{"formula": "tetragonal Y3Hg2Ga intermetallic", "sg": "P4/mmm", "xc": "r2SCAN+D3(BJ)", "volume [Å³/atom]": 24.1}
{"formula": "orthorhombic ordered Sc0.75Ga0.25N", "sg": "Cmmm", "xc": "SOGGA", "volume [Å³/atom]": 10.7}
{"formula": "MgNbIrZn", "sg": "F-43m", "xc": "GGA-PBEsol", "volume [Å³/atom]": 15.4}
{"formula": "tetragonal ordered Ga0.5Al0.5P", "sg": "P-4m2", "xc": "GFN1-xTB (tight binding)", "volume [Å³/atom]": 22.0}
{"formula": "monoclinic Ag2ZnTiS3Te", "sg": "Cm", "xc": "MN15", "volume [Å³/atom]": 23.4}
{"formula": "tetragonal zirconium molybdenum germanide (ZrMo3Ge2)", "sg": "I4mm", "xc": "r²SCAN", "volume [Å³/atom]": 17.0}
{"formula": "tetragonal thallium aluminum sulfide (TlAlS2)", "sg": "I-4m2", "xc": "MACE-MPA-0 (machine-learned potential)", "volume [Å³/atom]": 23.3}
{"formula": "RbKCaH4", "sg": "I4mm", "xc": "rev-vdW-DF2", "volume [Å³/atom]": 20.1}
{"formula": "Cu4TiTe4", "sg": "I-42m", "case": "+0.75% uniaxial strain along [110]", "xc": "DFT-LDA", "volume [Å³/atom]": 22.8}
{"formula": "Na2LaO6I", "sg": "R-3", "case": "+2% biaxial strain in the (11-20) plane", "xc": "r²SCAN", "volume [Å³/atom]": 14.2}
{"formula": "orthorhombic ordered Al1.5Ga0.5NAs", "sg": "Amm2", "xc": "vdW-DF-cx", "volume [Å³/atom]": 16.3}
{"formula": "hexagonal radium palladium oxide (RaPdO3)", "sg": "P63mc", "xc": "r²SCAN", "volume [Å³/atom]": 15.8}
{"formula": "Cs2ThCl4IBr", "sg": "Cm", "xc": "GGA-PBEsol", "volume [Å³/atom]": 36.6}
{"formula": "monoclinic ordered In0.5AlGa0.5NSb", "sg": "Pm", "xc": "r2SCAN+D3(BJ)+SOC", "volume [Å³/atom]": 19.4}
{"formula": "cubic PtIn2 intermetallic", "sg": "Fm-3m", "xc": "r²SCAN", "remark": "doubtful: two programs disagree under PBEsol", "volume [Å³/atom]": 21.9, "experiment": "volume 21.48 Å³/atom (diffraction)"}
{"formula": "NaLaTe2", "sg": "R3m", "xc": "PET-MAD-S 1.6 (machine-learned potential)", "volume [Å³/atom]": 35.7}